DFT (PBE) run on hexagonal close-packed tantalum metal finished: D(E) averaged from about 0.2 eV below to about 0.2 eV above E_F = 1.293 states/eV per atom, average Fermi velocity = 4.886 10⁵ m/s
DFT (PBE) run on As3Ni2RuTi3 [Amm2] finished: average volume per atom = 14.4 Å3/atom
DFT (PBEsol) run on Cs2MnS2 [Ibam], +1.5% axial strain in the [001] direction finished: lattice parameter a = 7.179 Å, cell parameter along the b axis = 13.71 Å, unit-cell edge length c = 6.486 Å, calculated density = 4.005 g/cc, mean nearest-neighbor separation = 2.860 Å, minimum first-shell coordination distance d_min of Cs = 3.523 Å [experiment: Cs2MnS2 (Ibam): a = 7.589, b = 13.781, c = 6.414 Å (diffraction, on the paper's own axes)]
DFT (PBEsol) run on TiNbRu4 [F-43m] finished: calculated density = 10.06 g/cc, mean nearest-neighbor separation = 2.653 Å, lattice parameter a = 7.112 Å, average of the 6 shortest interatomic distances from the Ru site = 2.514 Å
HSE06+D4 run on rhombohedral Sb2Se3 [R-3m] (remark: doubtful: the step to a band edge, which was taken from another method's bands, may not hold here) finished: computed E_gap = 0.00 eV [experiment: Sb2Se3 (Pnma): band gap = 1.18 eV (298 K)]
DFT (PBEsol) run on AsFeMn [P-62m], (0001) biaxial strain, ε = +1% finished: total magnetic moment per atom = 1.43 μB/atom
MACE-MPA-0 (machine-learned potential) run on BaHfKNbO6 [F-43m] finished: lowest optical phonon frequency at Γ (imaginary shown as negative) = 114.2 1/cm
PBE+D3(BJ) run on tetradymite-type Sb2SeTe2, +1.5% axial strain in the [11-20] direction finished: average volume per atom = 29.9 Å3/atom [experiment: unstrained Sb2SeTe2 (R-3m): volume = 30.32 Å³/atom (302 K, diffraction)]
DFT (PBEsol) run on ordered AlP0.25As0.5Sb0.25 [Pmm2], +1.6% axial strain in the [100] direction finished: average volume per atom = 23.9 Å3/atom
DFT (PBE) run on rock-salt CaS [Fm-3m], +0.75% biaxial strain in the (001) plane finished: low-frequency dielectric constant = 12.6 [experiment: unstrained CaS (Fm-3m): static permittivity = 9.3]
vdW-DF-cx run on BGaIn2N4 [Pm] finished: m_e* = 0.10 m0
DFT-LDA run on MoSTe [Cm], +4.5% axial strain in the [001] direction finished: average volume per atom = 21.7 Å3/atom